Simulation summary

According to optB86b-vdW, Cu2GeI4 [P2/m] has a crystal density of 5.49 g/cm3 and an energy relative to the most stable decomposition products of 24 meV atom⁻¹.

According to evGW0 from r2SCAN, ilmenite NaNbO3 has a smallest direct gap from eigenvalue self-consistent GW0 of 6.66 eV. When NaNbO3 (Pbcm) is measured, the smallest direct gap is 4.45 eV (295 K, spectroscopic ellipsometry).

According to DFT (PBE), CsRhPtPb2 [Cccm] has a magnetic moment per atom of 0.00 μ_B/atom.

According to hybrid DFT (HSE06), Cs2PtH6 [Fm-3m, cubic] has a calculated VBM–CBM gap of 4.89 eV.

At the DFT (PBEsol) level, Nd6Cu16Al7 [Fm-3m, cubic] (compare: mixture) (remark: 4f levels left out) shows a DFT energy gap at the PBEsol level of 0.00 eV.

At the hybrid DFT (HSE06) level, Mg2ZnO3 [Immm] shows a calculated minimum vertical gap between the valence and conduction bands of 5.38 eV.

At the DFT (PBE) level, WPt(100) [Pmma, orthorhombic] shows an E_vac − EF of 5.20 eV.

At the DFT (r2SCAN) level, BaGa2Si2 [I4/mmm, tetragonal] shows an E_form of -0.26 eV atom⁻¹.

According to VASP (PBE), cadmium in silver at +1 GPa and 750 °C (remark: positive pressure is hydrostatic tension) has a solute relaxation volume (ΔV_rel) of 2.78 Å^3, a jump-rate prefactor of 1.68 THz, a solute tracer diffusion activation energy of 1.25 eV and a log10 solute diff. coeff. (cm2/s) of -8.312.

At the DFT (r2SCAN) level, the (001) surface of KRh2B2H [P4/mmm] shows an E_vac − EF of 0.80 eV.

At the DFT (r2SCAN) level, the (110) surface of Zr2ReOs [Fm-3m] shows a γ_surf of 2.63 J/m².

According to DFT (r2SCAN), HfZr2(001) [Cm, monoclinic] has a γ_surf of 1.90 J/m².

At the DFT (r2SCAN) level, TbErH4 [P4/mmm, tetragonal] shows a crystal density of 7.99 g/cm3 and a total DOS at the Fermi energy of 0.206 per eV per atom.

At the DFT (r2SCAN) level, Ge on V's site in Al2RhV3O12 [C2/m] shows a FWHM of the defect emission band at 300 K of 0.44 eV and a Huang-Rhys factor of the defect of 4.0.

According to DFT (r2SCAN), SmNiBi2 [P4/nmm, tetragonal] (remark: 4f moments left out) has a magnetic moment per atom of 0.00 μ_B/atom.

According to r2SCAN+rVV10 with independent particles and HSE06's gap, at 589 nm, Ba2CuO2I [Pmmn] (gap: HSE06, wavelength: 589, thickness: 500) has a n at 589 nm (for ħω < direct Eg) of 1.93 and a birefringence Δn at 589 nm for a photon energy below the direct gap of 0.070.